SnSi₉ [R3m] by r²SCAN => formation energy 0.07 eV per atom
lanarkite-type MoPb₂O₅, +1% uniaxial deformation along [010] by GGA-PBE => calculated band gap 3.02 eV [experiment: unstrained MoPb2O5 (C2/m): band gap = 4.25 eV (single crystal, optical absorption edge)]
InAuMg₂ [Pmm2], +2% biaxial strain parallel to (010) by WC => density of states within about 0.2 eV of the Fermi level 0.337 states/eV per atom, mean Fermi velocity 10.14 10⁵ m/s
ReNbSe₄ [P6̄m2] by PBE+D3(BJ) => formation energy -0.50 eV per atom
ScLiS₂ [P6̄m2] by MACE-MPA-0 (machine-learned potential) => volume 21.2 Å³ per atom
Al₄Ga₃InN₈ [Cm] by MACE-MPA-0 (machine-learned potential) => volume 11.7 Å³ per atom
PdTaGe [P6̄2m] by GGA-PBE => volume 16.1 Å³ per atom
klockmannite CuSe [P63/mmc] by r²SCAN => volume 19.9 Å³ per atom [experiment: volume = 19.31 Å³/atom (diffraction)]
CoCrTe₂ [P3̄m1] by SevenNet-l3i5 (machine-learned potential) => elastic constant C44 36.54 GPa, Poisson's ratio (Hill average) 0.334, longitudinal speed of sound in a polycrystal 4.031 km/s, transverse speed of sound in a polycrystal 2.014 km/s, elastic Debye temperature 248.6 K
Ti₂NiS₂Se₂ [Cm], -3% uniaxial deformation along [100] by GGA-PBEsol => longest distance from S to its first shell of neighbours 2.489 Å, mean transverse strain 0.840 %
ReMo₂NbS₈ [P3m1] by DFT-LDA (remark: doubtful: it includes the strain energy of another functional's geometry) => formation energy -1.06 eV per atom
Ti₂BiLaO₆ [P4/mmm] by PW91 => calculated band gap 0.00 eV
SnTiPb₂O₆ [P4/mmm] by SevenNet-0 (machine-learned potential) => shear modulus (Hill average) 84.34 GPa, Young's modulus (Hill average) 216.7 GPa, elastic constant C11 276.9 GPa, elastic constant C12 115.6 GPa, elastic constant C13 108.3 GPa, elastic constant C33 289.5 GPa
Mn₃SnNa₂O₈ [Cmc2₁] by r²SCAN => net magnetic moment 0.79 μB per atom
Ti₂SiGe [Pmmm], +3% biaxial strain parallel to (001) by DFT-LDA (remark: doubtful) => energy relative to the unstrained cell 15.84 meV/atom
ZnCdTe₂ [P4̄m2], -2% biaxial strain parallel to (001) by bond-order (force field) => energy relative to the unstrained cell 3.820 meV/atom, mean in-plane stress, positive in tension -1.008 GPa